TaVCO [P-6m2, no. 187] (on the lattice of VTaCN) was studied in PBEsol, where its density of states N(E) averaged over approximately E_F ± 0.2 eV equals 0.658 states/eV per atom, its Fermi-surface average of v_F equals 3.142 10⁵ m/s and its max. atomic spin moment m_s equals 0.000 μB.
YHg [Pm-3m] (on the lattice of YZn) was studied in LDA, where its density of states N(E) averaged over approximately E_F ± 0.2 eV equals 1.132 states/eV per atom and its Fermi-surface average of v_F equals 3.533 10⁵ m/s.
SnPd₂Li [Fm-3m, no. 225] (on the lattice of ScPd2Sn) was studied in PBEsol, where its density of states N(E) averaged over approximately E_F ± 0.2 eV equals 0.445 states/eV per atom and its Fermi-surface average of v_F equals 7.984 10⁵ m/s.
Within PBEsol, Al₂AgLa [P4/nmm, no. 129] is found to have a density of states N(E) averaged over approximately E_F ± 0.2 eV of 0.437 states/eV per atom.
Within WC, fcc palladium (+0.75% biaxial strain in the (001) plane) is found to have a density of states N(E) averaged over approximately E_F ± 0.2 eV of 2.156 states/eV per atom, a Fermi-surface average of v_F of 2.937 10⁵ m/s, a direction-averaged Drude plasma frequency of 7.357 eV, an unscreened plasma energy in the basal plane of 7.345 eV, a ħω_p,c of 7.383 eV and an orientationally averaged ρλ figure of merit of 4.072 10⁻¹⁶ Ω m². In experiments on unstrained Pd (Fm-3m), the plasma energy is 5.5 eV, the plasma energy is 6.5 eV (crystalline, Drude range up to 0.16 eV, damping 0.16 eV, optical) and the plasma energy is 5.46 eV (Drude fit by eye to infrared optical constants).
Within PBE, rock salt scandium bismuthide [Fm-3m, no. 225] is found to have a density of states N(E) averaged over approximately E_F ± 0.2 eV of 0.197 states/eV per atom, a Fermi-surface average of v_F of 6.074 10⁵ m/s, an isotropic shear modulus μ (Hill approximation) of 31.18 GPa, a Young's modulus E in the Hill approximation of 79.55 GPa, an elastic stiffness constant C11 of 133.3 GPa and an elastic stiffness constant C12 of 21.95 GPa.
SrAl2Si2 [P-3m1] was studied in r2SCAN, where its density of states N(E) averaged over approximately E_F ± 0.2 eV equals 0.087 states/eV per atom.
AlAg [R-3m, no. 166] was studied in LDA, where its density of states N(E) averaged over approximately E_F ± 0.2 eV equals 0.275 states/eV per atom.